First-principles data

compound, space group, case, functional, remark, V/N [A^3/atom], measured
Zn5S3Se2, Cm, -, r2SCAN+D4, -, 20.6, -
Hf5Pt3 intermetallic, "P-4m2, #115", -, DFT (r2SCAN), -, 18.6, -
NbF2Cl2, P2/c, at 4.5 GPa, HSE06+D3(BJ), -, 17.1, -
YZrInGa intermetallic, "F-43m, #216", -, r2SCAN+D3(BJ), -, 22.1, -
gallium bismuth selenide (GaBiSe), "P21/m, #11", -, r2SCAN+D3(BJ), -, 29.7, -
indium gallium antimonide (InGa2Sb3), "Imm2, #44", -, PET-OMat-S (machine-learned potential), -, 32.1, -
Sc5TiW2Zn4, I4mm, -, hybrid DFT (HSE06), -, 18.4, -
indium bismuth oxide (InBiO4), "Cmmm, #65", biaxially strained by +1.5% in the (001) plane, vdW-DF3-opt1, -, 13.9, -
orthorhombic RuB2, -, biaxially strained by +0.5% in the (100) plane, HISS, -, 8.8, unstrained RuB2 (Pmmn): volume 8.97 Å³/atom (diffraction)
LuScSe2BrCl, Pmm2, -, DFT (LDA), -, 25.5, -
Zn2BC2, "I4/mmm, #139", -, DFT-PBEsol, -, 10.4, -
BaCaIrAgN, "Imma, #74", biaxially strained by +0.5% in the (001) plane, BEEF-vdW, -, 23.5, -
terbium silver telluride (TbAgTe2), "P-421m, #113", -, MACE-MPA-0+D3(BJ) (machine-learned potential), -, 28.2, -
A15 Mo3Pt, -, -, DFT (LDA), -, 15.0, volume 15.50 Å³/atom (diffraction)
AlB4P5, "R3m, #160", -, DFT (r2SCAN), -, 13.2, -
BaSrSeTe, "R3m, #160", -, PET-MAD-S 1.6 (machine-learned potential), -, 36.8, -
RuCuAl2 intermetallic, "R3m, #160", -, PET-OMat-S (machine-learned potential), -, 14.1, -
AlHf4N4, I4/m, at 16 GPa, DFT-PBEsol, -, 11.3, -
CrAu4, C2/m, -, DFT (r2SCAN), -, 17.1, -
copper mercury gallium sulfide (CuHg2GaS4), "I-4, #82", -, hybrid DFT (HSE06), -, 22.2, -
mercury lead fluoride (HgPbF6), "R-3, #148", -, DFT-PBEsol, doubtful, 16.7, -
Sr3La4O9, R3, -, hybrid DFT (HSE06), -, 18.6, -
CaMgTl2Br6, R-3, -, MACE-MPA-0 (machine-learned potential), -, 33.3, -
Heusler MnRu2Sn, -, -, OFR2, not the ground state, 14.6, -
AlBN2, Pc, +1.5% uniaxial strain along [001], r2SCAN+rVV10, -, 9.0, -
Sr6SiGeO2, Imm2, at 2 GPa, vdW-DF3-opt1, -, 24.0, -
Cu2Sn3 intermetallic, "P-3m1, #164", -, DFT (r2SCAN), -, 21.1, -
lanthanum palladium tin arsenide (La2Pd2SnAs), "P-6m2, #187", at a pressure of 2 GPa, DFT (r2SCAN), -, 23.8, -
Pt4Ge4Te3S, "R3, #146", -, DFT (r2SCAN), -, 20.0, -
NbMoPtAl5 intermetallic, "Pmm2, #25", -, MACE-MPA-0 (machine-learned potential), -, 15.2, -
strontium silver selenide (SrAg2Se2), "P-3m1, #164", -, DFT (LDA), -, 22.8, -
W2Mo3, R-3m, -, MS1, -, 15.6, -